formula, space group, case, theory, remark, result, measured
ordered HfS1.5Se0.5, "Cm, #8", "2D form, 1 layer thick", PBE+D3(BJ), -, energy of cleavage 0.39 J/m^2, -
SnSiC2, P3m1, -, DFT (PBE), -, calculated width of the largest electronic gap close to E_F 1.170 eV; calculated HOMO-LUMO gap 1.170 eV, -
VTaC2(110), "P4/mmm, #123", 6.5 Å thick, DFT (r2SCAN), doubtful: it includes the strain energy of another functional's geometry, surface energy 1.49 J/m^2, -
indium monosulfide, "P-6m2, #187", "2D form, 1 layer thick", PBE+D3(BJ), -, energy of cleavage 0.30 J/m^2, -
samarium oxychloride, "P4/nmm, #129", -, DFT (r2SCAN), -, formation energy from the elements -3.10 eV atom⁻¹, "formation enthalpy -1000.4 kJ/mol, or -3.4562 eV/atom (tetragonal, 298 K)"
ordered Sc0.5In0.5N, "Pmmn, #59", -, DFT (PBE), without LO-TO splitting, top zone-centre optical mode 550 cm^-1, -
Ag3Cu, "Pm-3m, #221", -, DFT (PBEsol), -, K_0 129 GPa, -
Cd2MgS3, "P6_3mc, #186", "mercury substitutional on cadmium (site 2 of 2), 1 of 12 replaced", SCAN, doubtful: it includes the strain energy of another functional's geometry, energy of substitution 1.25 eV, -
B20 AlPt, "P2_13, #198", "neutral aluminum-on-platinum antisite defect, periodic cell with 32 atoms", DFT (r2SCAN), -, density of electronic states g(E) within roughly 0.4 eV on either side of the Fermi level 0.167 states/eV per atom, -
ordered Ga0.5Al0.5As0.25Sb0.75, "R3m, #160", "tin substitutional on antimony (site 3 of 3), 16.7% Sn-doped", DFT (PBEsol), -, calculated HOMO-LUMO gap 0.000 eV, -
YFeNi3Pt, P-6m2, -, DFT (r2SCAN), doubtful: it includes the strain energy of another functional's geometry, formation energy from the elements -0.36 eV atom⁻¹, -
CdZn5S3O3, P3m1, -, SevenNet-0 (machine-learned potential), -, elastic constant C44 17.89 GPa; highest zone-center phonon frequency of the computed cell 469.4 cm^-1; alloy formation enthalpy from the P3m1 parent compounds CdZn5O6 and CdZn5S6 94.39 meV/atom; Poisson's ratio (Hill) 0.359; longitudinal sound velocity v_l (polycrystalline) 4.696 km/s; isotropic aggregate V_S 2.201 km/s, -
ordered Al0.5In0.5N(110), "P4/mmm, #123", 8.8 Å thick, RPBE, -, CBM depth below vacuum 3.04 eV, -
Sn3SiO8, Cmmm, "neutral O vacancy (next to 1 Si), 24-atom cell", WC, -, calculated width of the largest electronic gap close to E_F 1.659 eV; calculated HOMO-LUMO gap 1.659 eV, -
3R-gallium(II) selenide, -, "2D form, 4-layer", revPBE+D3(BJ), doubtful, CBM depth below vacuum 3.94 eV, GaSe (phase not stated): electron affinity 3.35 eV
dicalcium nitride(10-11), "R-3m, #166", 9.1 Å thick, WC, -, calculated energy gap 0.00 eV, -
MoWTaTi(010), "Cmm2, #35", 6.8 Å thick, DFT (LDA), -, surface energy 2.89 J/m^2, -
CuSrSb(11-20), "P6_3/mmc, #194", 8.9 Å thick, DFT (PBEsol), -, calculated energy gap 0.79 eV, -
MoNb3CN2(100), "I4mm, #107", 6.5 Å thick, DFT (r2SCAN), doubtful, density of electronic states g(E) within roughly 0.2 eV on either side of the Fermi level 0.542 states/eV per atom, -
SiGe, Imm2, "(010) surface, 5.9 Å film, hydrogen-capped", DFT (PBE), -, CBM depth below vacuum 3.19 eV, -
Ga2InScO6, "Cm, #8", -, MACE-MPA-0+D3(BJ) (machine-learned potential), -, G_H 24.16 GPa; VRH-averaged elastic modulus E 67.59 GPa; highest zone-center phonon frequency of the computed cell 733.5 cm^-1; alloy formation enthalpy from the Cm parent compounds InGaO3 and ScGaO3 10.23 meV/atom; Poisson's ratio (Hill) 0.399; longitudinal sound velocity v_l (polycrystalline) 5.099 km/s, -
PbTiBa2O6, "P4mm, #99", -, DFT (PBE), -, calculated energy gap 0.87 eV, -
Ca2Mg3In, R-3m, "Cd substituting for Mg, 1 in 12", DFT (PBEsol), -, energy of substitution -0.39 eV, -
GeSi5, "C2/m, #12", -, DFT (LDA), doubtful: it includes the strain energy of another functional's geometry, formation energy from the elements 0.01 eV atom⁻¹, -
alpha-cristobalite GeO2, P41212, -, rSCAN, -, calculated lowest direct band-gap energy E_dir 3.768 eV, "GeO2 (rutile, P42/mnm): band gap 4.68 eV (10 K, optical absorption)"
ordered HfGe0.5Si0.5O4, "I-4, #82", -, DFT (PBE), doubtful, c 10.56 Å, -
cotunnite-type barium hydride(010), -, 10.3 Å thick, PET-MAD-S 1.6 (machine-learned potential), -, surface energy 0.53 J/m^2, -
nickel monosilicide(010), "Pmmn, #59", 11.4 Å thick, BLYP, -, density of electronic states g(E) within roughly 0.2 eV on either side of the Fermi level 0.405 states/eV per atom, -
aluminum antimonide(100), "Cmcm, #63", 5.5 Å thick, DFT (PBEsol), doubtful, density of electronic states g(E) within roughly 0.2 eV on either side of the Fermi level 0.448 states/eV per atom, -
VAlSe2S2, "Pm, #6", -, DFT (LDA), -, density of electronic states g(E) within roughly 0.2 eV on either side of the Fermi level 0.432 states/eV per atom; near-E_F spin polarization 15.30 %; maximum spin magnetic moment on a single atom 0.171 μB, -
LaNiBN, P4/nmm, "(001) surface, 14.7 Å film", DFT (PBEsol), -, avg. NN distance r_NN 1.895 Å; slab thickness between the outermost nuclei 12.38 Å; shortest interatomic contact 1.442 Å, -
magnesium metasilicate, "C2/m, #12", -, rigid-ion Morse (force field), -, mean atomic volume 9.5 A^3/atom, MgSiO3 (Pbca): volume 10.40 Å³/atom (diffraction)